formula  space group  system  functional  remark  result  expt.
Ga3AsSb2  Imm2  -0.8% uniaxial strain along [100]  PBE  -  wavenumber of the lowest-lying optical phonon at the Brillouin zone centre (negative if imaginary) 54.58 cm⁻¹  -
Pt-Ni-Zn compound PtNi4Zn5  C2/m  +1.5% [100] uniaxial strain  PBE  doubtful: it includes the strain energy of another functional's geometry  energy relative to the unstrained structure -1.152 meV per atom  -
Mo-Cu-Al compound MoCu2Al  F-43m  -  PBEsol  -  theoretical bandgap energy 0.0 eV  -
CoNi2Si6  Immm  +1% uniaxial strain along [010]  LDA  -  D(E) averaged from about 0.2 eV below to about 0.2 eV above EF 0.156 states/eV per atom  -
wurtzite boron monophosphide  -  -  PBE  -  average volume per atom 12 Å3/atom  BP (F-43m): volume = 11.68 Å³/atom (diffraction)
AsB2Sb  Pm  -  PBEsol  -  average volume per atom 16 Å3/atom  -
ordered Ga0.5Al0.5N  Cm  (001) in-plane biaxial strain of -1.2%  PBE  -  longest center-to-vertex distance in the N coordination polyhedron 1.979 Å; perpendicular strain ε⊥ along the (001) normal 0.825 %  -
SeTeW  -  2D sheet  PBEsol  doubtful  ionization potential (IP) 5.3 eV  -